DFT results

Formula; Space group; Case; Method; Remark; Result; observed
2H-WTe2; -; -; rVV10; -; "volumetric mass density 9.126 g/cm³; ⟨dNN⟩ 2.768 Å; a-axis length 3.597 Å; c 14.26 Å; minimum nearest-neighbour distance for W 2.768 Å"; WTe2 (Pmn21): density 9.43 g/cm³
BiSbIBr5; -; sheet, +1.5% biaxial strain in its plane; PBE; -; "E_strained − E_unstrained 1.239 meV atom⁻¹; average in-plane stress (tensile positive) 0.242 N/m"; -
WC-type NbN; P-6m2; +2% [1-100] uniaxial strain; r2SCAN; -; V/N 11.2 Å³/atom; unstrained NbN (P-6m2): volume 10.44 Å³/atom (diffraction)
Al4TeSe2S; P3m1; -; PBE+D4; -; "elastic modulus C13 11.45 GPa; elastic modulus C33 41.34 GPa; elastic modulus C44 9.68 GPa; polycrystalline Poisson's ratio ν (Hill average) 0.252"; -
monoclinic IrCuAl5; Cm; -; SevenNet-l3i5 (machine-learned potential); -; "polycrystalline shear modulus in the Voigt-Reuss-Hill approximation 37.68 GPa; E_Hill 102.1 GPa; polycrystalline Poisson's ratio ν (Hill average) 0.354; polycrystalline longitudinal sound velocity 5.214 km/s; transverse wave speed cT in a polycrystalline solid 2.476 km/s; θD from the mean sound velocity 335.7 K"; -
Os4GeSi3; R3; -; PBE; -; V/N 14.1 Å³/atom; -
tetragonal Co2NiSi6; I4/mmm; biaxially strained by +1.6% in the (110) plane; PET-OMAD-S (machine-learned potential); -; "E_strained − E_unstrained 5.063 meV atom⁻¹; direction-averaged in-plane stress σip (positive for tension) 3.963 GPa"; -
monoclinic Pd2Ni2GeSi3; Pm; -; PBEsol; -; near-Fermi-level density of states (DOS, window half-width ≈ 0.2 eV) 0.342 states/eV per atom; -
YSc2GaN4; R3m; -; PBE; -; B0 184 GPa; -
rhombohedral Zn2SnSiO6; R3; biaxially strained by +2.4% in the (0001) plane; LDA (VWN); -; orientationally averaged effective hole mass (harmonic average) 2.844 m_0; -
hexagonal InScBiI; P-6m2; -; PET-OMat-S (machine-learned potential); doubtful: it includes the strain energy of another functional's geometry; E_form -0.43 eV/atom; -
beta-LiAg; Pm-3m; -; AM05; -; V/N 15.2 Å³/atom; volume 15.90 Å³/atom (diffraction)
hexagonal SbVS4; P-6m2; ferromagnetic; LDA; -; "near-Fermi-level density of states (DOS, window half-width ≈ 0.4 eV) 0.581 states/eV per atom; near-EF spin polarization -11.09 %; highest spin magnetic moment among all atomic sites 0.514 Bohr magnetons"; -
orthorhombic Cu3NbSe2S2; Cmm2; -; MACE-MPA-0 (machine-learned potential); -; V/N 22.4 Å³/atom; -
trigonal BeCd3S2Se2; P3m1; -; PBEsol; -; θD from the mean sound velocity 222.2 K; -
cubic Cd4SeS3; P-43m; -; r2SCAN; -; "frequency of the lowest Γ-point optical mode (negative values denote imaginary frequencies) 49.14 1/cm; relative permittivity εr (electronic contribution, averaged over directions) 5.763; zero-frequency electronic refractive index (directional average) 2.401; ne − no 0.000"; CdSe0.25S0.75 (alloy, P63mc): refractive index 2.32 (film, transmission)